DFT results

## Cu3Re4C in P-6m2
DFT-r2SCAN results
formation enthalpy: 0.13 eV atom⁻¹

## ordered Rb0.5Na0.5MnP in P4mm
r2SCAN+rVV10 results
magnetic moment per atom: 0.00 μ_B/atom

## FeBi2O2F4 in P21/c
r2SCAN+U results
maximum local moment m_max: 3.44 Bohr magnetons
magnetic polarization J: 0.00 T
energy of the lowest non-ferromagnetic order relative to the ferromagnetic state: -16 meV per magnetic atom

## ordered Rb0.5K1.5O in P-4m2
DFT-HSE06 results
calculated E_gap: 2.92 eV

## Li2SiH4Cl2 in P3
r2SCAN+rVV10 results
exfoliation energy normalised by in-plane area: 9.9 meV Å⁻²

## Co3GeSi2 in P3
DFT-r2SCAN results
calculated E_gap: 0.00 eV

## Ga4Au4Sr in I422
DFT-r2SCAN results
atomic volume: 21.2 Å³ per atom

## Cu2SrO3 in I41/amd
r2SCAN+rVV10 results
maximum local moment m_max: 0.48 Bohr magnetons
magnetic polarization J: 0.00 T
energy of the lowest non-ferromagnetic order relative to the ferromagnetic state: -83 meV per magnetic atom

## Ir3Te4 in R-3m
r2SCAN+rVV10 results
formation enthalpy: -0.09 eV atom⁻¹

## In2Ta3Cl9 in C2/m
DFT-HSE06 results
calculated direct gap E_g^dir: 1.82 eV

## LiCaSb in Pnma, temperature: 300, doping: 20
scattering in proportion to the density of states in r2SCAN with spin-orbit coupling results
Seebeck coefficient α with DOS-proportional scattering at an n-type carrier density of 10²⁰ cm⁻³ and 300 K: -92 μV/K
Seebeck coefficient at 300 K and a hole concentration of 10²⁰ cm⁻³ (scattering rate proportional to the DOS): 17 μV/K

## Ga2Sr3P4 in C2/c
DFT-r2SCAN results
crystal density: 3.89 g/cm³
ΔE vs. competing phases: -13 meV atom⁻¹
cohesive energy (E_coh): 3.79 eV atom⁻¹
measured: density = 3.931 g/cm³ (monoclinic, single crystal, 200 K, X-ray density)

## VBa2SeS4 in C2/m
r2SCAN+rVV10 results
magnetic moment per atom: 0.00 μ_B/atom

## calcite-type InBO3 in R-3c
r2SCAN+rVV10 results
atomic volume: 10.4 Å³ per atom
measured: volume = 10.36 Å³/atom (296 K, diffraction)

## InTlCl2 in Pnma
a fit to the RPA's screening (on r2SCAN's bands) results
inverse screening length: 1.18 Å⁻¹

## CoBiAsO6 in C2
DFT-r2SCAN results
magnetic moment per atom: 0.00 μ_B/atom